{"compound": "Cd2AsBr", "space_group": "P-6m2", "method": "DFT-r2SCAN", "ρ_calc [g/cm^3]": 6.195, "mean nearest-neighbour distance [Å]": 2.864, "unit-cell edge length a [Å]": 4.103, "c lattice constant [Å]": 6.982, "average Br-site bond length (6 nearest neighbors) [Å]": 3.128}
{"compound": "L12 Cu₃Au", "method": "DFT-PBEsol", "remark": "doubtful: it includes the strain energy of another functional's geometry", "formation energy per atom [eV/atom]": -0.03, "experimental value": "formation enthalpy -29 kJ/mol (320 K)"}
{"compound": "K₃Cr₂F₉ (potassium chromium fluoride)", "space_group": "P6₃/mmc, hexagonal", "method": "DFT-r2SCAN", "maximum local spin moment [μB]": 2.840}
{"compound": "ordered Ga₀.₇₅Al₀.₂₅As", "space_group": "Cm, monoclinic", "system": "+0.5% isotropic strain within the (001) plane", "method": "DFT-PBEsol", "unit-cell edge length a [Å]": 13.35, "unit cell dimension b [Å]": 4.027, "c lattice constant [Å]": 6.914, "ρ_calc [g/cm^3]": 4.867, "mean nearest-neighbour distance [Å]": 2.455, "min. Ga–1NN distance [Å]": 2.452}
{"compound": "3C-silicon carbide", "space_group": "F-43m, cubic", "system": "-0.75% strain applied along the [110] axis", "method": "GFN1-xTB (tight binding)", "hole effective mass (harmonic mean over directions) [m_e]": 0.726, "energy difference ΔE with respect to the unstrained lattice [meV atom⁻¹]": 0.695, "applied uniaxial stress (σ > 0 for tension) [GPa]": -2.663, "experimental value": "unstrained SiC (3C, F-43m): hole mass 0.45 m_e"}
{"compound": "NaZn₂ intermetallic", "space_group": "P6/mmm, hexagonal", "method": "revPBE", "remark": "without LO-TO splitting", "highest optical phonon frequency at Γ [cm^-1]": 246}
{"compound": "manganese disulfide", "space_group": "Fd-3m, cubic", "method": "DFT-r2SCAN", "remark": "doubtful: it includes the strain energy of another functional's geometry", "formation energy per atom [eV/atom]": -0.76, "experimental value": "MnS2 (hauserite, Pa-3): formation enthalpy -223.8 kJ/mol (298.15 K)"}
{"compound": "CuAl2-type In₂Cu", "space_group": "I4/mcm, tetragonal", "method": "SevenNet-0 (machine-learned potential)", "formation energy per atom [eV/atom]": 0.00}